{"formula": "Cd₂Zn₄S₃Te₃", "sg": "Cm", "case": "point defect In_Cd (next to 2 S and 2 Te), 1-in-6 replacement", "xc": "r2SCAN", "lattice constant a [Å]": 13.86, "lattice parameter b [Å]": 4.212, "unit-cell parameter c [Å]": 11.85, "mean dopant-site bond length (CN = 4) [Å]": 2.710, "change in average atomic volume [%]": 0.929}
{"formula": "monoclinic BaBiO₃", "sg": "C2/m", "xc": "AM05", "density of states N(E) averaged over approximately EF ± 0.4 eV [states/eV per atom]": 0.112}
{"formula": "fluorite-type SrCl2", "sg": "Fm-3m", "case": "(111) surface, 12.0 Å film", "xc": "PBE+D4", "calculated energy band gap [eV]": 5.25, "experimental value": "bulk SrCl2 (Fm-3m): band gap = 7.5 eV (Cl K and L2)"}
{"formula": "W₅Ge₃ (tungsten germanide)", "sg": "P6₃/mcm", "xc": "PBEsol", "density of states N(E) averaged over approximately EF ± 0.4 eV [states/eV per atom]": 0.697}